## SbSiSe3 (R-3)
r²SCAN+rVV10 results
volume: 26.4 Å^3/atom

## Ga$_4$Mg (P$\bar{3}$m1, No. 164)
r²SCAN+rVV10 results
volume: 18.4 Å^3/atom

## AsSc$_3$Se$_2$ (R$\bar{3}$m, No. 166)
r2SCAN meta-GGA results
volume: 20.6 Å^3/atom

## In3SeS3 (R-3m)
r²SCAN+rVV10 results
volume: 24.0 Å^3/atom

## Ag$_3$Cr$_3$Fe$_2$Li$_4$O$_{16}$ (R3m, No. 160)
r²SCAN+U results
volume: 11.0 Å^3/atom

## Be$_2$CuInSe$_4$ (I$\bar{4}$2m, No. 121)
HSE06 hybrid DFT results
volume: 20.7 Å^3/atom

## BaInTiNbO6 (R3m)
r²SCAN+rVV10 results
volume: 13.2 Å^3/atom

## BN (F$\bar{4}$3m, No. 216)
HSE06 hybrid DFT results
volume: 5.8 Å^3/atom
experimental value: volume = 5.91 Å³/atom (diffraction)

## alpha-Bi$_2$O$_3$
r²SCAN+rVV10 results
volume: 16.3 Å^3/atom
experimental value: volume = 16.47 Å³/atom (diffraction)

## BeC$_2$N$_4$Sr (I4/mcm, No. 140)
r²SCANh results
volume: 12.3 Å^3/atom

## GeNaTe$_2$ (P2/m, No. 10)
r2SCAN meta-GGA results
volume: 33.0 Å^3/atom

## Fe2O(PO4) (C2/c)
r²SCAN+U results
volume: 11.2 Å^3/atom
experimental value: volume = 11.10 Å³/atom (diffraction)

## ordered Mg$_{0.5}$Zn$_{0.5}$Te (R3m, No. 160)
r²SCAN+rVV10 results
volume: 30.7 Å^3/atom

## MoSnZr (I4/mmm, No. 139)
r2SCAN meta-GGA results
volume: 20.4 Å^3/atom

## HgS$_4$Tl$_2$ (P2$_1$2$_1$2$_1$, No. 19)
r²SCAN+rVV10 results
volume: 25.6 Å^3/atom

## As$_2$S$_3$ (P2$_1$/c, No. 14)
HSE06+D3 results
volume: 21.8 Å^3/atom
experimental value: volume = 23.38 Å³/atom (diffraction)